formula  symmetry  case  theory  remark  largest spin moment on one atom [μB]  experiment
Li₃CeBi₂  #12  -  GAM  -  1.171  -
InZnVF₆  #149  -  hybrid DFT (HSE06)  -  1.902  -
In₂PbMnCl₆  #148  -  TPSS  -  4.458  -
HfMnO₄(010)  #13  15.4-Å-thick slab  DFT-PBEsol  not the ground state  2.438  -
zircon-type HoCrO₄  -  -  MS1  -  3.792  -
Mg₅MnS₆  #12  -  SCAN+rVV10  -  4.436  -
Na2ReI6  P-31m  -  r2SCAN+rVV10  not the ground state  2.333  -
Ba₂CaCr₂O₆  #139  -  DFT-PBEsol  -  2.327  -
A-type Gd₂O₃  -  -  DFT-PBEsol  -  6.759  -
Ni₂Mo₃O₈  #186  -  DFT (LDA)  -  1.492  ordered moment = 1.47 μB (hexagonal, polar honeycomb M2Mo3O8 type, single crystal, for Ni, 2 K, single-crystal neutron diffraction)
rhombohedral BaTiO₃  -  sodium substituting for barium (Na_Ba), on 1 of 9 sublattice sites  DFT-PBEsol  -  0.041  -
wurtzite-stannite MgCu₂SiS₄  -  hafnium substituting for copper (Hf_Cu), on 1 of 8 sublattice sites  TM  doubtful: differences from other cells or methods may come from unequal k-meshes, smearings or other settings  0.408  -